Simulation summary

When CH3F2NOS (P-1) is measured, a = 5.22, b = 6.383, c = 7.041 Å (single crystal, 140 K, single-crystal X-ray diffraction, on the paper's own axes). We ran r2SCAN+D3(BJ) on CH3F2NOS (space group P-1) (at 2 GPa) and found that its length of lattice vector a is 4.852 angstrom, its unit-cell edge length b is 6.019 angstrom, its unit-cell parameter c is 6.643 angstrom, its density is 2.172 g/cm3, its mean nearest-neighbour (NN) spacing is 1.308 angstrom and its d_min(O–first shell) is 1.414 angstrom. We ran HSE06 on Cs6OSe2 (space group P-3m1) and found that its length of lattice vector a is 8.083 angstrom, its unit-cell parameter c is 6.248 angstrom, its density is 4.563 g/cm3, its mean nearest-neighbour (NN) spacing is 3.033 angstrom, its d_min(Cs–first shell) is 2.845 angstrom and its longest Cs bond length in the first coordination shell is 2.845 angstrom. When Ag2ZnSnS4 (I-42m) is measured, a = 5.786, c = 10.829 Å (pirquitasite, stannite type). When Ag2ZnSnS4 (pirquitasite, I-4) is measured, the density is 4.822 g/cm³ (X-ray density, natural mineral). We ran r2SCAN on Ag2ZnSnS4 (space group I-42m) and found that its length of lattice vector a is 5.482 angstrom, its unit-cell parameter c is 12.18 angstrom, its density is 4.790 g/cm3 and its mean nearest-neighbour (NN) spacing is 2.410 angstrom. We ran r2SCAN+rVV10 on MgGeIn2O5 (space group P3m1) and found that its length of lattice vector a is 3.266 angstrom, its unit-cell parameter c is 12.19 angstrom, its density is 5.997 g/cm3 and its mean nearest-neighbour (NN) spacing is 2.167 angstrom. We ran PBEsol on Co4Al3Si (space group P4/mmm) (at 5 GPa) and found that its length of lattice vector a is 2.774 angstrom, its unit-cell parameter c is 11.21 angstrom, its density is 6.636 g/cm3, its mean nearest-neighbour (NN) spacing is 2.388 angstrom, its d_min(Si–first shell) is 2.348 angstrom and its longest Si bond length in the first coordination shell is 2.348 angstrom. When unstrained SiO2 (amorphous, fused quartz) is measured, the density is 2200 kg/m³, or 2.2 g/cm³ (298 K). We ran PBEsol on SiO2 (silica) (space group P2_1/c) ((001) plane strained biaxially by -3%) and found that its length of lattice vector a is 13.55 angstrom, its unit-cell edge length b is 4.881 angstrom, its unit-cell parameter c is 17.64 angstrom, its density is 2.142 g/cm3, its mean nearest-neighbour (NN) spacing is 1.613 angstrom and its d_min(Si–first shell) is 1.605 angstrom. When SnPt2S3Se3 (space group P3m1) is calculated with HSE06+D3, the length of lattice vector a is 3.645 angstrom, the unit-cell parameter c is 16.70 angstrom, the density is 7.277 g/cm3, the mean nearest-neighbour (NN) spacing is 2.494 angstrom, the d_min(Sn–first shell) is 2.652 angstrom and the longest Sn bond length in the first coordination shell is 2.656 angstrom. We ran r2SCAN on Zn4S2SeTe (space group P3m1) and found that its length of lattice vector a is 3.985 angstrom, its unit-cell parameter c is 26.18 angstrom, its density is 4.909 g/cm3, its mean nearest-neighbour (NN) spacing is 2.394 angstrom, its d_min(S–first shell) is 2.320 angstrom and its longest S bond length in the first coordination shell is 2.404 angstrom. When C46H26Br6N8O12 (space group P-1) is calculated with rVV10, the length of lattice vector a is 9.962 angstrom, the unit-cell edge length b is 10.10 angstrom, the unit-cell parameter c is 12.02 angstrom, the density is 2.035 g/cm3, the mean nearest-neighbour (NN) spacing is 1.223 angstrom and the d_min(C–first shell) is 1.086 angstrom. We ran r2SCAN on Sr3C (space group Cmme) (at 1 GPa) and found that its length of lattice vector a is 6.718 angstrom, its unit-cell edge length b is 21.30 angstrom, its unit-cell parameter c is 3.856 angstrom, its density is 3.308 g/cm3, its mean nearest-neighbour (NN) spacing is 2.906 angstrom and its d_min(Sr–first shell) is 2.600 angstrom. When Rh5Al3 (space group Cmmm) ((001) plane strained biaxially by +1%) is calculated with r2SCAN, the length of lattice vector a is 6.444 angstrom, the unit-cell edge length b is 8.374 angstrom, the unit-cell parameter c is 4.056 angstrom, the density is 9.036 g/cm3, the mean nearest-neighbour (NN) spacing is 2.562 angstrom and the d_min(Al–first shell) is 2.490 angstrom. When Fe7Sn (space group I4/mmm) (-1% axial strain in the [001] direction) is calculated with PBEsol, the length of lattice vector a is 4.038 angstrom, the unit-cell parameter c is 11.78 angstrom, the density is 8.811 g/cm3, the mean nearest-neighbour (NN) spacing is 2.463 angstrom, the d_min(Sn–first shell) is 2.576 angstrom and the longest Sn bond length in the first coordination shell is 2.943 angstrom. Experiment gives CO2 (solid, Pa-3) at ambient pressure a density of 1.56 g/cm³ (solid). We ran HSE06+D3 on carbon dioxide-III (space group Cmce) (at 8 GPa) and found that its length of lattice vector a is 4.827 angstrom, its unit-cell edge length b is 4.391 angstrom, its unit-cell parameter c is 6.030 angstrom, its density is 2.287 g/cm3, its mean nearest-neighbour (NN) spacing is 1.158 angstrom and its d_min(O–first shell) is 1.158 angstrom. As measured, NiTi (phase not stated) at ambient pressure has a density of 6.45 g/cm³ (near-equiatomic alloy). When NiTi (space group P31m) (at 8 GPa) is calculated with PBEsol, the length of lattice vector a is 7.072 angstrom, the unit-cell parameter c is 5.187 angstrom, the density is 7.088 g/cm3, the mean nearest-neighbour (NN) spacing is 2.434 angstrom, the d_min(Ni–first shell) is 2.399 angstrom and the longest Ni bond length in the first coordination shell is 2.788 angstrom. When YP5 (space group P21/m) (+3% uniaxial strain along [100]) is calculated with HSE06, the length of lattice vector a is 5.092 angstrom, the unit-cell edge length b is 9.326 angstrom, the unit-cell parameter c is 5.310 angstrom, the density is 3.283 g/cm3, the mean nearest-neighbour (NN) spacing is 2.293 angstrom and the d_min(P–first shell) is 2.154 angstrom. In the lab, InSb (cubic, F-43m) shows a density of 5.789 g/cm³ (single crystal, 298 K). We ran r2SCAN on InSb (indium antimonide) (space group P4_2/mnm) and found that its length of lattice vector a is 8.004 angstrom, its unit-cell parameter c is 4.646 angstrom, its density is 5.279 g/cm3 and its mean nearest-neighbour (NN) spacing is 2.825 angstrom. We ran PBEsol on Co4Cu3 (space group I4/mmm) and found that its length of lattice vector a is 2.503 angstrom, its unit-cell parameter c is 24.17 angstrom, its density is 9.350 g/cm3, its mean nearest-neighbour (NN) spacing is 2.426 angstrom, its d_min(Cu–first shell) is 2.503 angstrom and its longest Cu bond length in the first coordination shell is 2.519 angstrom. When Co2NiIr2Al5 (space group P1) (ordered Cm structure) is calculated with r2SCAN, the length of lattice vector a is 4.129 angstrom, the unit-cell edge length b is 5.067 angstrom, the unit-cell parameter c is 6.541 angstrom, the density is 9.257 g/cm3 and the mean nearest-neighbour (NN) spacing is 2.503 angstrom. Experimentally, SiC (P3m1) has a = 3.078, c = 90.65 Å (diffraction). Experimentally, SiC (α, P63mc) has a density of 3220 kg/m³ (298 K). When 36H-silicon carbide (space group P3m1) is calculated with HSE06, the length of lattice vector a is 3.074 angstrom, the unit-cell parameter c is 90.47 angstrom, the density is 3.238 g/cm3, the mean nearest-neighbour (NN) spacing is 1.882 angstrom, the d_min(Si–first shell) is 1.881 angstrom and the longest Si bond length in the first coordination shell is 1.890 angstrom. Experimentally, Cu3PSe4 (Pmn21) has a = 7.697, b = 6.661, c = 6.381 Å (enargite, orthorhombic, powder XRD with Rietveld refinement, on the paper's own axes). We ran r2SCAN on enargite-type copper selenophosphate and found that its length of lattice vector a is 7.677 angstrom, its unit-cell edge length b is 6.667 angstrom, its unit-cell parameter c is 6.377 angstrom, its density is 5.470 g/cm3 and its mean nearest-neighbour (NN) spacing is 2.316 angstrom. As measured, unstrained In2O3 (bcc, Ia-3) has a density of 7.18 g/cm³. When In2O3 (space group C2/m) (+1.5% biaxial strain in the (001) plane) is calculated with r2SCAN, the length of lattice vector a is 13.91 angstrom, the unit-cell edge length b is 3.359 angstrom, the unit-cell parameter c is 8.174 angstrom, the density is 7.376 g/cm3, the mean nearest-neighbour (NN) spacing is 2.137 angstrom and the d_min(In–first shell) is 2.111 angstrom. When Fe6Cu3PdNi2 (space group P4/mmm) (-2.25% biaxial strain in the (001) plane) is calculated with PBEsol, the length of lattice vector a is 2.471 angstrom, the unit-cell parameter c is 22.14 angstrom, the density is 9.205 g/cm3, the mean nearest-neighbour (NN) spacing is 2.471 angstrom, the d_min(Ni–first shell) is 2.471 angstrom and the longest Ni bond length in the first coordination shell is 2.479 angstrom. We ran r2SCAN on Ge3Si2C (space group Cm) (at 3 GPa) and found that its length of lattice vector a is 12.18 angstrom, its unit-cell edge length b is 3.591 angstrom, its unit-cell parameter c is 5.180 angstrom, its density is 4.631 g/cm3, its mean nearest-neighbour (NN) spacing is 2.120 angstrom and its d_min(Ge–first shell) is 2.002 angstrom. We ran PBEsol on YCoAlGa (space group Cmc2_1) and found that its length of lattice vector a is 3.980 angstrom, its unit-cell edge length b is 9.883 angstrom, its unit-cell parameter c is 6.881 angstrom, its density is 6.002 g/cm3 and its mean nearest-neighbour (NN) spacing is 2.519 angstrom.